Formula & Symmetry & Case & Functional & Remark & Result & lab value \\
\hline
monoclinic Ti5ZrN6 & C2/m & -3% biaxial strain in the (001) plane & GFN1-xTB (tight binding) & - & elastic strain energy 23.12 meV atom⁻¹; mean in-plane stress σ_∥ (positive = tensile) -14.51 GPa & - \\
tetragonal In3N2Sb & I-4m2 & - & PBE & - & mass density 6.336 g/cm³; mean distance to the closest neighbouring atom 2.332 Å; mean distance between the nitrogen site and the 4 closest atoms 2.220 Å & - \\
tetragonal AgSrSeH & P4/nmm & on the lattice of SrAgSeF & PBEsol+D3(BJ) & - & calculated lowest direct band-gap energy E_dir 1.185 eV & - \\
trigonal LaYO3 (lanthanum yttrium oxide) & P3m1 & - & PBEsol & - & mass density 6.246 g/cm³; mean distance to the closest neighbouring atom 2.309 Å; a 3.782 Å; lattice parameter c 5.919 Å; mean distance between the yttrium site and the 4 closest atoms 2.221 Å & - \\
alpha-MoSi2 & I4/mmm & +0.75% biaxial strain in the (110) plane & PBE & - & a 3.224 Å; lattice parameter c 7.928 Å; mass density 6.132 g/cm³; mean distance to the closest neighbouring atom 2.613 Å; min. Mo–1NN distance 2.617 Å; maximum first-shell bond length around molybdenum 2.659 Å & unstrained MoSi2 (tetragonal MoSi2 type, I4/mmm): density = 6.28 g/cm³; unstrained MoSi2 (tetragonal MoSi2-type, I4/mmm): a = 3.205, c = 7.845 Å (powder X-ray diffraction) \\
Na3Cl2Br & I4/mmm & +1% biaxial strain in the (110) plane & HSE06@PBE & - & calculated lowest direct band-gap energy E_dir 5.821 eV & - \\
pyrochroite MnH2O2 & - & - & r²SCAN+rVV10 & not the ground state & magnetic moment 1.0 μ_B/atom & - \\
cubic SnZrBa2O6 & Fm-3m & - & PBEsol & - & electron effective mass 0.46 m_0 & - \\